MgBe2BP2O8(PO4) [I-4] | HSE | magnetic moment: 0.0 μ_B/atom
Mo₈P₅ [Pm, no. 6] | r²SCAN | density: 8.24 g/cm^3 | ΔE vs. competing phases: 31 meV per atom | E_coh per atom: 5.28 eV/atom | density of states at the Fermi level: 0.54 per eV per atom
Au₃Li₄I₁₃ [P23, no. 195] | GGA-PBE | computed min. direct gap: 0.89 eV
2H-InCuO₂ [P6₃/mmc, no. 194] | HSE | computed VBM–CBM gap: 1.7 eV
USc2RhC4 [Immm] | r²SCAN | density: 8.01 g/cm^3 | ΔE vs. competing phases: 101 meV per atom | E_coh per atom: 6.62 eV/atom | density of states at the Fermi level: 0.38 per eV per atom
Cs3BiCl6 [R-3c] | HSE | computed VBM–CBM gap: 5.1 eV
ScSrF₅ [P4/nmm, no. 129] | r2SCAN+rVV10 | density: 4.22 g/cm^3 | ΔE vs. competing phases: 85 meV per atom | E_coh per atom: 5.74 eV/atom
NiCs₂Sb₂ [Pmma, no. 51] | r²SCAN | mean atomic volume: 41 Å³/atom
Zn₂HgCl₆ [C2/m, no. 12] | r2SCAN+rVV10 | density: 4.21 g/cm^3 | ΔE vs. competing phases: 51 meV per atom
GaIn₂Ni₃ [P6/mmm, no. 191] | r²SCAN | mean atomic volume: 16 Å³/atom
OsNiNaO₄ [P2/c, no. 13] | r2SCAN+U | computed min. direct gap: 1.09 eV
EuCeN₂ [P4/mmm, no. 123] | r²SCAN | magnetic moment: 1.7 μ_B/atom
TiZnN₂ [I4̄2d, no. 122] | HSE | computed VBM–CBM gap: 2.7 eV
P2-CoNaO₂ | r2SCAN+U | hydrogenic donor binding energy: 349.70 meV | orbit radius of a donor electron in the hydrogenic model: 2.8 angstrom | static dielectric constant for point-charge screening: 7.8
InGeTe₃ [R3̄, no. 148] | r2SCAN+rVV10 | mean atomic volume: 32 Å³/atom
VF₄ [P2₁/c, no. 14] | r2SCANh | magnetic moment: 0.0 μ_B/atom
TlCl [P6̄m2, no. 187] | r²SCAN | mean atomic volume: 33 Å³/atom; vs measured: TlCl (Pm-3m): volume = 29.68 Å³/atom (diffraction)
Li₂SiF₆ [P3̄1m, no. 162] | the Bethe-Salpeter equation (on r2SCAN's bands) | S_1 exciton binding energy (BSE): 2.290 eV | E(first bright exciton) − E(S_1): 312 meV | total oscillator strength per unit volume of the lowest-energy bright exciton: 5.08 per nm³ | first bright exciton's oscillator strength in its most strongly absorbed polarisation: 15.2 per nm³ | ΔE_ST: 421.6 meV
Mn₃NiAc₄O₁₂ [R3̄, no. 148] | r2SCAN+U | density: 8.88 g/cm^3 | ΔE vs. competing phases: 0 meV per atom
EuSiF₆ [P4₂/mcm, no. 132] | r²SCAN (remark: the magnetic order is undecided) | magnetic moment: 0.9 μ_B/atom
CsMoI4 [C2/m] | r2SCAN+rVV10 | magnetic moment: 0.0 μ_B/atom
SrMgC4 [P42/nnm] | r²SCAN | optical dielectric constant calculated with r2SCAN: 2.79
ReFe₂O₆ [P4₂/mnm, no. 136] | r²SCAN | max. AM spin splitting: 0.58 eV | mean altermagnetic spin-splitting energy ⟨ΔE⟩: 0.108 eV | energy gain of the most stable altermagnetic configuration over the lowest non-altermagnetic one: 41.8 meV per magnetic atom
NaWSbO6 [Pc] | r²SCAN | mean atomic volume: 12 Å³/atom